{"compound": "MnGe4Se5", "space_group": "I4", "method": "N12", "remark": "not the ground state; without LO-TO splitting", "ω_max(Γ) [cm^-1]": 162}
{"compound": "Ge4SSe2Te", "space_group": "Pm", "method": "rev-vdW-DF2", "hole effective mass m_h* harmonically averaged over directions [mₑ]": 0.314}
{"compound": "PdZr2S6", "space_group": "P-1", "system": "lattice parameters set to Ti2PdS6 values", "method": "HSE06+D3", "electron effective mass [mₑ]": 0.53}
{"compound": "AlCr2N", "space_group": "P63/mmc", "method": "DFT-r2SCAN", "volume per atom [A^3/atom]": 12}
{"compound": "cubic SnSrO3", "system": "+3% biaxial strain parallel to (111)", "method": "AM05", "volume per atom [A^3/atom]": 14, "measured": "unstrained SnSrO3 (Pnma): volume = 13.13 Å³/atom (diffraction)"}
{"compound": "AlGa2B2N5", "space_group": "Imm2", "method": "DFT-HSE06", "photon energy at which the absorption coefficient reaches 10 μm⁻¹ [eV]": 5.566, "optical reflectance for 589 nm light [%]": 13.82, "589 nm refractive index": 2.183, "k (589 nm)": 0.000, "193 nm refractive index": 2.708, "k (193 nm)": 0.362}
{"compound": "MgSc2Se2S2", "space_group": "C2", "method": "DFT-PBEsol", "hole effective mass m_h* harmonically averaged over directions [mₑ]": 2.017, "G_H [GPa]": 7.53, "Young's modulus E in the Hill approximation [GPa]": 20.48, "Poisson's ratio (Hill)": 0.360, "v_L (polycrystal) [km/s]": 3.402}
{"compound": "In5Pd4Fe", "space_group": "P4/mmm", "method": "DFT-r2SCAN", "DOS within ~0.2 eV of E_F [states/eV per atom]": 0.382, "spin polarization near the Fermi level [%]": -24.84, "largest atomic spin magnetic moment [Bohr magnetons]": 2.452}
{"compound": "8H-SiC", "space_group": "P63mc", "system": "-1.6% biaxial strain parallel to (11-20)", "method": "TASK", "hole effective mass m_h* harmonically averaged over directions [mₑ]": 0.551, "measured": "SiC (6H, P63mc): hole mass = 1 m_e (p-type, Hall measurements)"}
{"compound": "ordered Ta1.5Nb0.5O3", "space_group": "P-1", "system": "uniaxially strained by -2.4% along [100]", "method": "DFT-r2SCAN", "hole effective mass m_h* harmonically averaged over directions [mₑ]": 1.330, "E_strain [meV/atom]": 6.748, "uniaxial stress σ (positive in tension) [GPa]": -6.383}
{"compound": "VTa2", "space_group": "I4/mmm", "method": "AM05", "calculated bandgap [eV]": 0.0}
{"compound": "β-tridymite SiO2", "space_group": "P63/mmc", "system": "+0.75% shear strain between [11-20] and [0001]", "method": "B1WC", "calculated minimum direct energy gap [eV]": 7.208, "measured": "unstrained SiO2 (P42/mnm): optical gap = 8.75 eV (single crystal, 290 K, optical absorption threshold)"}
{"compound": "NiKO6I", "space_group": "P312", "method": "LDA+U", "bulk modulus B_0 [GPa]": 69}
{"compound": "Zr3SnBa2O9", "space_group": "P4/mmm", "method": "DFT-r2SCAN", "electron effective mass [mₑ]": 0.95}
{"compound": "Pt2ZrSe6", "space_group": "C2/m", "system": "-1.2% biaxial strain parallel to (001)", "method": "rev-vdW-DF2", "remark": "doubtful: the gap is so narrow that the bands may be inverted", "electron effective mass [mₑ]": 0.44}
{"compound": "ZrSnO3", "space_group": "Amm2", "system": "-0.5% biaxial strain parallel to (010)", "method": "DFT-PBEsol", "electron effective mass [mₑ]": 0.35}
{"compound": "Ge2H12Ga2N2", "space_group": "P21/c", "method": "r²SCAN+rVV10", "volume per atom [A^3/atom]": 12}
{"compound": "VNbO4", "space_group": "P21/m", "method": "DFT-PBEsol", "volume per atom [A^3/atom]": 18}
{"compound": "WTa6", "space_group": "R-3", "method": "PET-OMAD-S (machine-learned potential)", "wavenumber of the lowest-lying optical phonon at the Brillouin zone centre (negative if imaginary) [cm^-1]": 77.53}
{"compound": "Cs2PoI6", "space_group": "Fm-3m", "system": "+3% biaxial strain parallel to (110)", "method": "DFT-r2SCAN", "volume per atom [A^3/atom]": 50, "measured": "unstrained Cs2PoI6 (Fm-3m): volume = 45.52 Å³/atom (diffraction)"}
{"compound": "Sc4Sb3Se", "space_group": "Cmmm", "system": "+1% biaxial strain parallel to (001)", "method": "PET-OMAD-S (machine-learned potential)", "volume per atom [A^3/atom]": 24}
{"compound": "ZnFe4Ta", "space_group": "F-43m", "method": "DFT-PBEsol", "DOS within ~0.2 eV of E_F [states/eV per atom]": 0.732, "spin polarization near the Fermi level [%]": -3.89, "G_H [GPa]": 104.6, "Young's modulus E in the Hill approximation [GPa]": 270.8, "elastic stiffness c11 [GPa]": 340.4, "elastic stiffness c12 [GPa]": 159.0}
{"compound": "Se2S", "space_group": "P21", "system": "at 4 GPa", "method": "DD-r²SCANH", "calculated minimum direct energy gap [eV]": 1.860}
{"compound": "Ga3NiCo2", "space_group": "P4/mmm", "system": "under biaxial strain of -1.5% in the (001) plane, other dimensions fixed", "method": "MACE-MPA-0 (machine-learned potential)", "remark": "doubtful: it relaxed to a cell whose proportions differ from the given one's by over 8%", "E_strain [meV/atom]": 6.446, "mean in-plane stress (negative in compression) [GPa]": -5.921}